Simulation summary

With GGA-PBEsol, we obtain for ZrSi2C3 [Imm2] (under biaxial strain of -1.2% in the (100) plane) a volume of 11.8 Å3/atom.
With r²SCAN, we obtain for MnFe5 [P2/m] (remark: doubtful: the cell isn't fully relaxed) a magnetic moment of 2.74 Bohr magnetons per atom.
With HSEsol, we obtain for Pd3FeZn2 [P4/mmm] a volume of 13.8 Å3/atom.
With PET-OMat-S (machine-learned potential), we obtain for Ga7P3As2Sb2 [R3m] a lowest zone-center optical phonon frequency (negative if imaginary) of 31.48 cm-1.
With DFT-LDA, we obtain for Ba2IrZnN [P4/mmm] an electronic density of states near the Fermi level (within about 0.2 eV) of 0.456 states/eV per atom.
Calculations on BeCN2 [I-4m2] (uniaxial strain ε = +2% along [001]) with DFT-LDA yield a volume of 9.1 Å3/atom.
With r²SCAN+D3(BJ), we obtain for C5N4 [R3c] (pressurized to 0.5 GPa) a lowest zone-center optical phonon frequency (negative if imaginary) of 59.69 cm-1.
With HSEsol+SOC, we obtain for PbLa2SnO6 [R3] (remark: without LO-TO splitting) a maximum zone-center phonon frequency (no LO-TO splitting) of 603 cm-1.
Calculations on CaC2N2Se2 [C2/c] with GW (G₀W₀@r²SCAN) yield a calculated band gap of 5.32 eV.
Calculations on YbCd2Sb2 [P-3m1] with MACE-MPA-0 (machine-learned potential) yield an E_f of -0.48 eV/atom.
Calculations on LiHf2Ti [P4/mmm] with HSE yield an E_f of 0.18 eV/atom.
With PET-OMat-S (machine-learned potential), we obtain for VPd2Ag [Fmmm] a Hill shear modulus of 63.96 GPa, an E_Hill of 166.2 GPa, a max. Γ phonon freq. (computed cell) of 216.5 cm-1, a Voigt-Reuss-Hill Poisson ratio ν_VRH of 0.299, a longitudinal sound speed in the polycrystalline material of 4.716 km s⁻¹ and a polycrystalline transverse sound velocity of 2.523 km s⁻¹.
With MACE-MPA-0 (machine-learned potential), we obtain for Ba5In [P4/mmm] a max. Γ phonon freq. (computed cell) of 87.58 cm-1.
Calculations on cubic Ti2C with PET-OMAD-S (machine-learned potential) yield a volume of 13.0 Å3/atom.
Calculations on Sc2AlF9 [P-3m1] (under biaxial strain of -0.8% in the (0001) plane) with GGA-PBEsol yield a calculated band gap of 6.47 eV.
In the lab, AgAlO2 (P63/mmc) shows a volume of 11.09 Å³/atom (diffraction). Calculations on AgAlO2 [I-42d] with OFR2 yield a volume of 12.6 Å3/atom.
With r²SCAN, we obtain for Ni3PdAg [C2/c] a lattice parameter a of 4.513 angstrom, a cell length b of 13.38 angstrom, a c lattice constant of 4.526 angstrom, a mass per unit volume of 10.02 g/cm^3, an average distance from each atom to its closest neighbor of 2.542 angstrom and a ∠(a, c) of the conventional cell of 108.8 °.
With r²SCAN0, we obtain for Al3As2Sb [P3m1] a calculated Eg (direct) of 2.426 eV.
Calculations on ZnV2Ga4 [I4/mmm] with GGA-PBEsol yield a calculated band gap of 0.00 eV.
With GGA-PBEsol, we obtain for TiCuCoAl [F-43m] a volume of 12.6 Å3/atom.
With GFN1-xTB (tight binding), we obtain for GaAl2As3 [I-4m2] (uniaxial strain ε = +2% along [001]) a volume of 22.6 Å3/atom.
Calculations on CaTaN2 [R-3m] with WC yield a calculated band gap of 0.00 eV.
With r²SCAN, we obtain for AgPd3AuSn [P1] a mean interatomic distance between palladium and its 12 nearest neighbouring atoms of 2.864 angstrom.
With HSE, we obtain for RbLiCd3O4 [Cm] (uniaxial strain ε = +1% along [010]) a d_max from Li to its first coordination shell of 2.108 angstrom and a mean ε_trans of -0.342 %.